Calculated properties

DFT (PBEsol) gives ordered Zr0.5Ti0.5SiO4 (I-4m2, no. 119) a calculated bandgap energy of 2.61 eV.
DFT (PBEsol) predicts that ZnAgCr4Te2Se6 (R3m, no. 160) has a calculated bandgap energy of 0.00 eV.
DFT (PBEsol) gives Ge2Si2C (Cm, no. 8) a calculated bandgap energy of 0.00 eV.
HISS gives Bi3Ni(010) (Pnma, no. 62) (d_slab = 10.2 Å) a calculated bandgap energy of 0.00 eV. As measured, bulk Bi3Ni (Pnma) has a band gap of 0 eV (a metal, no gap).
HISS+SOC gives an ultrathin sheet of SbP (P-1, no. 2) (4-layer-thick film) a calculated bandgap energy of 0.00 eV.
DFT (PBEsol) gives the (001) surface of Y2Zr2N3 (C2/m) (16.6 Å film) a calculated bandgap energy of 0.00 eV.
DFT (PBEsol) gives ScYO3(001) (Pnma, no. 62) (d_slab = 5.4 Å) a calculated bandgap energy of 3.42 eV. In the lab, ScYO3 (amorphous) shows a band gap of 6.0 eV (film).
DFT (r2SCAN) gives CoFeSc4Si2Ge2 (Cm, no. 8) a calculated bandgap energy of 0.00 eV.
hybrid DFT (HSE06) gives NbCaO4(110) (P-1, no. 2) (d_slab = 7.5 Å) a calculated bandgap energy of 4.54 eV.
hybrid DFT (HSE06) gives a (110) thin film of WTa3 (~9 Å thick, outermost W replaced by V) a calculated bandgap energy of 0.00 eV.
HSE06+D3 gives an ultrathin sheet of AsSeCl (C2/m, no. 12) (3-layer-thick film) a calculated bandgap energy of 1.70 eV.
hybrid DFT (HSE06) predicts that a (010) thin film of Cu3GeO4 (thickness: approx. 11 Å, indexing: ordered cell, substitution: Se for outermost O) has a calculated bandgap energy of 0.00 eV.